Computed values

RuCoPtSi$_{6}$ in I4mm was studied in PET-OMat-S (machine-learned potential), where its volume equals 15 Å³ per atom.
Ti$_{5}$RuAlC$_{3}$ in R3m was studied in MACE-MPA-0 (machine-learned potential), where its volume equals 13 Å³ per atom.
Within GGA-PBE, Mo$_{2}$Ti$_{2}$Si$_{3}$Ge in Pm is found to have a volume of 15 Å³ per atom.
Zn3SiS in P3m1 was studied in MACE-MPA-0 (machine-learned potential), where its volume equals 20 Å³ per atom.
Within GGA-PBEsol, BaSrCr$_{2}$O$_{6}$ in Fm-3m (biaxially strained by +3% in the (001) plane) is found to have a volume of 12 Å³ per atom.
BiSbSeTe$_{2}$ in R3m (ε_[0001] = -2.4%, uniaxial) was studied in PBE+D3(BJ), where its volume equals 30 Å³ per atom.
orthorhombic MgGeN$_{2}$ in Pna2$_{1}$ (biaxially strained by -0.75% in the (001) plane) was studied in PET-OMAD-S (machine-learned potential), where its volume equals 12 Å³ per atom.
Sr$_{2}$RuNbO$_{6}$ in I4/m (biaxially strained by -1.6% in the (001) plane) was studied in GGA-PBEsol, where its volume equals 12 Å³ per atom.
PbHgS$_{2}$ in R-3m (pressure: 2 GPa) was studied in LDA, where its volume equals 22 Å³ per atom.
YInN$_{2}$ in P3m1 was studied in PET-OMAD-S (machine-learned potential), where its volume equals 17 Å³ per atom.
B$_{2}$PN in P-4m2 was studied in GGA-PBEsol, where its volume equals 9 Å³ per atom.
Ba$_{2}$ZrTiO$_{6}$ in P4/mmm (biaxially strained by -2.25% in the (001) plane) was studied in GGA-PBE, where its volume equals 14 Å³ per atom.
cubic SnTiO$_{3}$ in Pm-3m was studied in GGA-PBEsol, where its volume equals 12 Å³ per atom.
Within GGA-PBEsol, AgHg2GaS4 in Pmn21 is found to have a volume of 23 Å³ per atom.
Within PBE+U, Mn$_{3}$AsO$_{7}$ in R3m is found to have a volume of 13 Å³ per atom.
SnGeSi$_{12}$ in R3m (biaxially strained by +0.75% in the (0001) plane) was studied in PET-MAD-S 1.6 (machine-learned potential), where its volume equals 22 Å³ per atom.
Within LDA, TiMoS2Te2 in P-6m2 (-0.75% biaxial strain in the (0001) plane) is found to have a volume of 20 Å³ per atom.
Within PET-OMAD-S (machine-learned potential), HfTaN$_{2}$ in P-6m2 is found to have a volume of 11 Å³ per atom.
Co2Ag2In3Al3 in Pm was studied in vdW-DF-C09, where its volume equals 18 Å³ per atom.
Within LDA, Fe$_{3}$Pt in R-3m is found to have a volume of 12 Å³ per atom. When Fe3Pt (Pm-3m) is measured, the volume is 12.97 Å³/atom (diffraction).
Within GFN1-xTB (tight binding), zinc-blende AlP in F-43m (-0.8% biaxial strain in the (111) plane) is found to have a volume of 21 Å³ per atom.
Within PET-MAD-S 1.6 (machine-learned potential), Zr$_{5}$CuPb$_{3}$ in P6$_{3}$/mcm is found to have a volume of 22 Å³ per atom.
Within GGA-PBEsol, HfSi$_{2}$N$_{4}$ in R3m (biaxially strained by -3% in the (11-20) plane) is found to have a volume of 10 Å³ per atom.
In$_{7}$Te$_{10}$ in R32 was studied in GGA-PBE, where its volume equals 39 Å³ per atom. Experimentally, it has a volume of 35.52 Å³/atom (diffraction).
Within PET-OMat-S+D3(BJ) (machine-learned potential), In$_{2}$ScAlO$_{6}$ in Cm (ε_[100] = -1%, uniaxial) is found to have a volume of 12 Å³ per atom.
CuPd$_{2}$AuSn$_{2}$ in P-3m1 was studied in GGA-PBE, where its volume equals 18 Å³ per atom.
Within PET-MAD-S 1.6 (machine-learned potential), AgCu2Sn in R3m (at 2 GPa) is found to have a volume of 15 Å³ per atom.
Within r²SCAN, LuOs$_{2}$Si$_{2}$ in I4/mmm (biaxially strained by -3% in the (100) plane) is found to have a volume of 16 Å³ per atom.
WMoO$_{6}$ in Pmm2 (biaxially strained by -1.5% in the (001) plane) was studied in LDA, where its volume equals 13 Å³ per atom.
TiNbCoAl$_{5}$ in P4/mmm was studied in RPBE, where its volume equals 15 Å³ per atom.
Re$_{3}$B in Cmcm was studied in PET-OMat-S (machine-learned potential), where its volume equals 13 Å³ per atom. As measured, Re3B (Cmcm) has a volume of 12.21 Å³/atom (diffraction).
Within GGA-PBE, SrMg$_{2}$Bi$_{2}$ in P-3m1 is found to have a volume of 33 Å³ per atom.